Simulation summary

Formula  Space group  Case  Method  Remark  Result  experiment
ZrMn2  Fd-3m  -  PBEsol  -  formation energy from the elements -0.23 eV per atom  ZrMn2 (P63/mmc): formation enthalpy -66.6 kJ/mol, or -0.2301 eV/atom (high-temperature drop calorimetry)
ZnAl2GeN4  Pm  using the ZnAl2SnN4 cell parameters  r2SCAN  -  calculated E_gap 1.50 eV  -
Fe14CoCd  Cmmm  -1.2% biaxial strain in the (001) plane  PBEsol  doubtful  strain energy per atom 3.864 meV per atom  -
Sn2Pb2SSe3  P3m1  under 3 GPa pressure  GW (G0W0@HSE06)  -  calculated E_gap 0.91 eV  -